DFT results

B2 CoFe in Pm-3m by LDA => N(E) within ~0.2 eV of E_F 0.954 states/eV per atom, mean Fermi speed 2.874 10⁵ m/s, spin polarisation near the Fermi level -72.50 %, highest spin moment of any atom 2.594 Bohr magnetons; vs measured: ordered moment 2.8 μB (for Fe, ordered alloy, approximate, neutron diffraction and magnetization)
Y2Ge2O7 in C2/m by PBEsol => volume per atom 14.0 Å³/atom; vs measured: Y2Ge2O7 (P41212): volume 13.02 Å³/atom (diffraction)
CsCdAs₃O₆ in R3, #146 by LDA (remark: doubtful: it includes the strain energy of another functional's geometry) => formation enthalpy -1.42 eV/atom
FeCo₂Pd in P4/mmm, #123 by EAM (force field) => volume per atom 12.4 Å³/atom
NaBr in Fm-3m, on the lattice of NaCl by HSE06@PBE => calculated E_g (direct) 6.008 eV; vs measured: unstrained NaBr (rock-salt, Fm-3m): band gap 7.5 eV (approximate)
PbSnHf₂O₆ in P4/mmm, #123 by MACE-MPA-0 (machine-learned potential) (remark: without LO-TO splitting) => highest Γ-point phonon frequency 747 cm-1
PbHgSTe in R3m, #160 by PBEsol (remark: doubtful: the gap is so narrow that the bands may be crossed or inverted) => calculated energy band gap 0.13 eV
tetragonal K₂SnBr₆ by r2SCAN => energy per atom referenced to the Fm3̄m structure -9.82 meV/atom
Al₃As₂Sb in I4̄m2, #119 by r2SCAN => formation enthalpy -0.47 eV/atom
TiO₂ in P3₁21, #152, -1% [0001] uniaxial strain by rSCAN => calculated E_g (direct) 3.868 eV; vs measured: unstrained TiO2 (anatase, I41/amd): smallest direct gap 3.5 eV
MnCo₃ in P4/mmm, #123, biaxially strained by -1% in the (001) plane by MEAM (force field) => E_strained − E_unstrained 0.465 meV/atom, average in-plane stress (tensile positive) -0.580 GPa
Li₂FeCoP₂ in P4̄m2, #115, +1% biaxial strain in (001), no Poisson relaxation by PBE => mean distance to the closest neighbouring atom 2.351 angstrom, shortest Li–X distance (X in the first shell) 2.613 angstrom, longest Li–neighbour distance in the first coordination sphere 2.738 angstrom
Cs2PdF6 in Fm-3m, +1% uniaxial strain along [111] by PBEsol => E_strained − E_unstrained -0.014 meV/atom, applied uniaxial stress (σ > 0 for tension) 0.143 GPa
BN in F-43m by PBEsol => calculated energy band gap 4.28 eV; vs measured: band gap 6.4 eV (zincblende, 300 K, indirect)
PtCdPb in P4̄3m, #215 by RPBE => formation enthalpy -0.19 eV/atom
Fe₂CoPtNi₈ in Amm2, #38 by PBE => N(E) within ~0.4 eV of E_F 1.007 states/eV per atom, spin polarisation near the Fermi level -55.60 %, highest spin moment of any atom 2.877 Bohr magnetons